Simulation summary

In experiments on Li3VO4 (Pmn21), the volume is 10.65 Å³/atom (diffraction). r²SCAN gives Li3VO4 (Pmn21) a V/N of 10.5 Å³ per atom.

G0W0 with the Bethe-Salpeter equation (from r²SCAN) gives CsMg(BF4)3 (R-3) a calculated optical band gap (G0W0-BSE) of 11.18 eV, a G0W0-BSE energy of the first direct exciton of 11.18 eV and a calculated binding energy of the exciton associated with the optical gap of 1.99 eV.

HSE06 predicts that Bi$_2$Pa$_2$NpHfO$_{12}$ (Cm) has a ρ$_{calc}$ of 10.42 g/cm3 and an energy relative to competing phases of 41 meV per atom.

r²SCAN predicts that the (011) facet of Fe$_2$Al$_9$ (P2$_1$/c) has an E$_{surf}$ of 1.43 J/m2.

As measured, NbFe2 (C14 Laves (MgZn2 type), P63/mmc) has a formation enthalpy of -40.8 kJ/mol (drop solution calorimetry). r²SCAN+rVV10 gives NbFe2 (I4/mmm) a heat of formation of 0.03 eV per atom.

r²SCAN+rVV10 predicts that BaBeSiO$_4$ (P6$_3$) has a net magnetic moment μ of 0.00 μB per atom.

r²SCAN predicts that Cu$_4$WO$_5$ (I$\bar{4}$) has a ρ$_{calc}$ of 6.09 g/cm3, an energy relative to competing phases of 99 meV per atom and a cohesive energy per atom of 4.91 eV per atom.

Experiment gives LiGaO2 (Pna21) an optical gap of 5.6 eV (at an unstated temperature, on a sample made by ion exchange) and a density of 4.19 g/cm³ (orthorhombic, class 2mm). r²SCANh predicts that beta-lithium gallate has a calculated minimum vertical gap between the valence and conduction bands of 4.90 eV, a ρ$_{calc}$ of 4.24 g/cm3 and an energy relative to competing phases of -87 meV per atom.